At the PBE+U level, Rb₂CoAs₂O₇ (P4̄2₁m) shows a largest spin moment on one atom of 2.710 μB.
At the LAK level, HfVO4 (Pmn21) shows a largest spin moment on one atom of 1.009 μB.
According to HSEsol, cubic LaFeO3 (Pm-3m) (at 7.5 GPa) (remark: doubtful) has a largest spin moment on one atom of 4.240 μB. In experiments on LaFeO3 (Pnma) at ambient pressure, the ordered moment is 3.77 μB (powder, for Fe, time-of-flight neutron diffraction).
At the DFT (PBE) level, alpha-Cr₂O₃ (at 2.5 GPa) shows a largest spin moment on one atom of 2.513 μB. In the lab, Cr2O3 (R-3c) at ambient pressure shows an ordered moment of 2.8 μB (for Cr, 4.2 K).
According to PBE+U, V₄AgO₁₀ (Cm) has a largest spin moment on one atom of 1.020 μB.
According to PBE+U, K4NiCr2O6 (C2/m) has a largest spin moment on one atom of 2.870 μB.
At the DFT (PBE) level, LuCr₄Al₈ (I4/mmm) shows a largest spin moment on one atom of 0.850 μB.
At the DFT (PBEsol) level, CeAgSb2 (P4/nmm) shows a largest spin moment on one atom of 0.525 μB. Experimentally, CeAgSb2 (P4/nmm) has an ordered moment of 0.33 μB (tetragonal ZrCuSi2 type, for Ce, neutron powder diffraction).